Computed values

Within HSE06, Ag3PSe4 [Pmn2_1] (-1.5% biaxial strain parallel to (001)) (remark: doubtful: this method may have relaxed the cell to another structure than the given one) is found to have a mean atomic volume of 24.8 Å³ per atom.
Within HSE06, PbSrSSe [R3m] is found to have a mean atomic volume of 28.7 Å³ per atom.
orthorhombic barium metasilicate (-3.6% biaxial strain parallel to (100)) was studied in rigid-ion Morse (force field), where its mean atomic volume equals 15.6 Å³ per atom.
In the lab, unstrained IrW (Pmma) shows a volume of 14.78 Å³/atom (diffraction). Within PET-OMAD-S (machine-learned potential), B19 IrW (ε_[001] = +1.2%, uniaxial) is found to have a mean atomic volume of 14.8 Å³ per atom.
Measurements on unstrained GaNbO4 (C2) find a volume of 12.59 Å³/atom (diffraction). Within HSE06, GaNbO4 [C2/m] (+1.5% uniaxial strain along [100]) is found to have a mean atomic volume of 12.5 Å³ per atom.
Within PET-OMat-S (machine-learned potential), Au3BiTe4 [C2/m] is found to have a mean atomic volume of 28.1 Å³ per atom.
Sb2SSeTe [C2/m] (-1% biaxial strain parallel to (100)) was studied in vdW-DF2, where its mean atomic volume equals 32.0 Å³ per atom.
Within GGA-PBEsol, HfZrNi2Au [Cmmm] (+1% biaxial strain in the (001) plane) is found to have a mean atomic volume of 15.8 Å³ per atom.
Within GGA-PBEsol, Cu4Ba3Sb4 [C2/m] is found to have a mean atomic volume of 25.7 Å³ per atom.
LaF2I [R-3m] was studied in HSE06+D3, where its mean atomic volume equals 22.5 Å³ per atom.
Sn2S3Se [P3m1] (+3% biaxial strain parallel to (0001)) was studied in rev-vdW-DF2, where its mean atomic volume equals 24.6 Å³ per atom.
Within MACE-MPA-0 (machine-learned potential), Al2Ga3PSb4 [R3m] (ε_[11-20] = -3.6%, uniaxial) is found to have a mean atomic volume of 27.6 Å³ per atom.
Ca3In3Si2TaO14 [P321] was studied in HSE06, where its mean atomic volume equals 13.7 Å³ per atom.
Ga3Co4Ge [R3] was studied in r²SCAN (remark: doubtful), where its mean atomic volume equals 12.2 Å³ per atom.
Within GGA-PBEsol, Ru3Ti5 [P4/mmm] (+1.6% biaxial strain parallel to (100)) is found to have a mean atomic volume of 14.9 Å³ per atom.
In the lab, NiSi (Pnma) shows a volume of 12.09 Å³/atom (diffraction). Within GGA-PBEsol, NiSi (nickel monosilicide) [C2/m] is found to have a mean atomic volume of 11.8 Å³ per atom.
Within r²SCAN, ZnZr3N2 [P6_3/mmc] is found to have a mean atomic volume of 14.9 Å³ per atom.
PtAg [R-3m] (at 2.5 GPa) was studied in GGA-PBEsol, where its mean atomic volume equals 15.4 Å³ per atom.
Measurements on unstrained RuAl (Pm-3m) find a volume of 13.39 Å³/atom (diffraction). CsCl-type ruthenium aluminide (-1.6% biaxial strain parallel to (110)) was studied in LAK, where its mean atomic volume equals 13.3 Å³ per atom.
Mg2ZrTaN4 [Imma] (Imma order with 62% unlike pairs) was studied in GGA-PBEsol, where its mean atomic volume equals 10.6 Å³ per atom.
Ni2Cr3O8 [Cmc21] was studied in PBE+U, where its mean atomic volume equals 10.7 Å³ per atom.
RuZrTi2N4 [P-6m2] was studied in MS-PBEl, where its mean atomic volume equals 10.6 Å³ per atom.
Within HSE06, Cs3H2F [I4/mmm] is found to have a mean atomic volume of 30.6 Å³ per atom.
Within CHGNet 0.3.0 (machine-learned potential), W2Ta12TiZr [Fm-3] is found to have a mean atomic volume of 18.5 Å³ per atom.